{"compound": "monoclinic F5 Sn1 W1", "space_group": "#15", "method": "r²SCAN+U", "electron m* at 18° relative to the a axis [mₑ]": 0.65, "conduction-band effective mass at 18° from the normal to the (001) plane [mₑ]": 0.66, "electron m* (∥ b) [mₑ]": 0.79}
{"compound": "post-perovskite magnesium metagermanate", "method": "r²SCAN", "a-axis electron effective mass [mₑ]": 0.27, "electron effective mass me* along the c direction [mₑ]": 0.35, "electron m* (∥ b) [mₑ]": 0.36}
{"compound": "orthorhombic C3 Eu1 Na3 O9", "space_group": "#40", "method": "r²SCAN", "electron m* (∥ b) [mₑ]": 19, "a-axis electron effective mass [mₑ]": 20, "electron effective mass me* along the c direction [mₑ]": 42}
{"compound": "orthorhombic F5 K4 Tl1", "space_group": "#71", "method": "r²SCAN", "a-axis electron effective mass [mₑ]": 0.33, "electron m* (∥ b) [mₑ]": 6.8}
{"compound": "trigonal Ra3 Se2 Te1", "space_group": "#164", "method": "r²SCAN+rVV10", "electron mass m* in the basal (ab) plane [mₑ]": 0.42, "electron effective mass me* along the c direction [mₑ]": 0.43}
{"compound": "orthorhombic copper magnesium tin selenide", "space_group": "#31", "method": "r²SCAN", "electron effective mass me* along the c direction [mₑ]": 0.092, "a-axis electron effective mass [mₑ]": 0.11, "electron m* (∥ b) [mₑ]": 0.11}
{"compound": "monoclinic As4 Cl2 Cu2 S3", "space_group": "#11", "method": "r²SCAN+rVV10", "electron m* (∥ b) [mₑ]": 0.97, "electron effective mass along an axis tilted 15 degrees from [101] [mₑ]": 1.3, "electron effective mass along an axis tilted 21 degrees from [10−1] [mₑ]": 3.0}
{"compound": "orthorhombic C6H5AgN2O2S", "space_group": "#19", "method": "r²SCAN+rVV10", "a-axis electron effective mass [mₑ]": 3.3, "electron effective mass me* along the c direction [mₑ]": 10, "electron m* (∥ b) [mₑ]": 17}
{"compound": "triclinic C20H16Cl4", "space_group": "#2", "method": "r²SCAN+rVV10", "electron effective mass along an axis tilted 22 degrees from [1−10] [mₑ]": 4.6, "electron effective mass along an axis tilted 5 degrees from [1−11] [mₑ]": 8.9, "electron m* at 27° relative to the a axis [mₑ]": 14}
{"compound": "orthorhombic copper indium sulfide", "space_group": "#33", "method": "r²SCAN", "electron effective mass me* along the c direction [mₑ]": 0.098, "electron m* (∥ b) [mₑ]": 0.11, "a-axis electron effective mass [mₑ]": 0.11, "lab value": "CuInS2 (I-42d): electron mass 0.16 m_e"}
{"compound": "triclinic Nb2 Ni1 O10 Te2", "space_group": "#2", "method": "r²SCAN+U", "electron effective mass along an axis tilted 18 degrees from [11−1] [mₑ]": 1.0, "electron effective mass along an axis tilted 8 degrees from [011] [mₑ]": 1.6, "electron effective mass along an axis tilted 23 degrees from [1−10] [mₑ]": 2.5}
{"compound": "monoclinic Rb3 Sc1 Te6 Y2", "space_group": "#12", "method": "r²SCAN+rVV10", "conduction-band effective mass at 2° from the normal to the (001) plane [mₑ]": 0.92, "conduction-band effective mass normal to that direction [mₑ]": 0.52}